Simulation summary

Ag6InSn in #123 by PET-OMat-S (machine-learned potential) (remark: without LO-TO splitting) → highest Γ-point phonon frequency 136 cm-1
Sc4AlN5 in #139, +2% strain applied along the [100] axis by DFT (PBE) → cell volume per atom 11.1 Å³/atom
tetragonal hafnium oxide by DFT-LDA → cell parameter a 3.527 Å, lattice constant c 5.075 Å, mass per unit volume 11.07 g/cc, nearest-neighbor distance averaged over all atoms 2.051 Å [measured: HfO2 (phase not stated): density = 10.2 g/cm³]
Co2Ni3Cu2 in R3m, -2% biaxial strain in the (0001) plane by DFT (PBE) → mean density of states in a window of roughly ±0.2 eV centred on E_F 0.974 states/eV per atom, spin polarization around the Fermi energy -63.72 %, maximum spin magnetic moment on a single atom 1.754 μ_B, strain energy E_s 11.87 meV per atom, mean in-plane stress σ_∥ (positive = tensile) -9.001 GPa
TiMo2ReS8 in #25, under biaxial strain of -0.5% in the (010) plane by PBE+D3(BJ) → distance from rhenium to the furthest atom in its first coordination sphere 2.391 Å, out-of-plane strain ε_⊥ for the (010) orientation 0.068 %
germanium monosulfide in #160, under biaxial strain of -0.75% in the (0001) plane by DFT-LDA → out-of-plane strain ε_⊥ for the (0001) orientation 0.804 %
Cd4SeTe3 in #25 by Stillinger-Weber (force field) → cell volume per atom 32.3 Å³/atom
bismuth ferrite in #99, under biaxial strain of +1.6% in the (001) plane by r2SCAN meta-GGA → net spin moment 0.00 μB/atom [measured: BiFeO3 (perovskite): saturation moment per atom = 0.01 μB (in a saturating field, 5 K, weak ferromagnetism of canted antiferromagnet, epitaxial film, SQUID magnetometry)]
Zr2S3Se in P3m1 by DFT-LDA → computed E_g^dir 0.932 eV
Bi4SeTe5, sheet by HSE06@PBE (remark: doubtful) → ionization potential 5.90 eV
HfZrN2 in #129, under biaxial strain of -3.6% in the (110) plane by PET-MAD-S 1.6 (machine-learned potential) → cell volume per atom 11.2 Å³/atom
Li8HfO6 in #148, +1% strain applied along the [0001] axis by DFT-LDA → computed E_g^dir 5.433 eV
cubic SrTiO3 in Pm-3m, +1% biaxial strain in the (001) plane by DFT-LDA → average electron effective mass 0.56 m0 [measured: SrTiO3 (Pm-3m): electron mass = 1.5 mₑ (a cyclotron mass, at a low temperature, by quantum oscillations, on electron-doped single crystals)]
B20 cobalt monogermanide in #198, +5.4% shear, axes [001] and [110] by DFT (PBEsol) → strain energy E_s 10.45 meV per atom, τ_shear 5.152 GPa
perovskite lanthanum scandate, under biaxial strain of -1.2% in the (001) plane by DFT-LDA → computed E_g^dir 3.959 eV [measured: unstrained LaScO3 (Pnma): band gap = 6.0 eV (onset of optical conductivity)]
Hg4SSe3 in Pm by DFT (PBEsol) → lowest zone-centre optic mode frequency (negative when imaginary) 17.33 cm-1
W4SeTe7 in #156 by rVV10 → mass per unit volume 9.116 g/cc, nearest-neighbor distance averaged over all atoms 2.738 Å, cell parameter a 3.565 Å, lattice constant c 28.26 Å, mean distance d_avg of the 6 nearest atoms from the W site 2.745 Å
CdZnTeSe in #160, +3.6% shear, axes [1-100] and [0001] by Stillinger-Weber (force field) → strain energy E_s 2.866 meV per atom, τ_shear 0.902 GPa
MoSeTe in #156, +1.5% shear, axes [11-20] and [0001] by rev-vdW-DF2 → strain energy E_s 0.294 meV per atom, τ_shear 0.262 GPa
gallium arsenide, +4.5% shear, axes [110] and [001] by MACE-MPA-0 (machine-learned potential) → lowest zone-centre optic mode frequency (negative when imaginary) 243.9 cm-1
rock-salt tin selenide by GW (G0W0@PBE) (remark: doubtful: the step to a band edge, which was taken from another method's bands, may not hold here) → computed E_g^dir 0.234 eV [measured: SnSe (Pnma): smallest direct gap = 1.3 eV]
Hf2VN3 in #164 by TPSS (remark: doubtful: it includes the strain energy of another functional's geometry) → enthalpy of formation -1.55 eV per atom
Al4O4TeSe in #65 by r2SCAN meta-GGA → computed bandgap energy 0.00 eV
Bi2SbTe3 in #164, under biaxial strain of -1.6% in the (0001) plane by r2SCAN meta-GGA → out-of-plane strain ε_⊥ for the (0001) orientation 3.969 %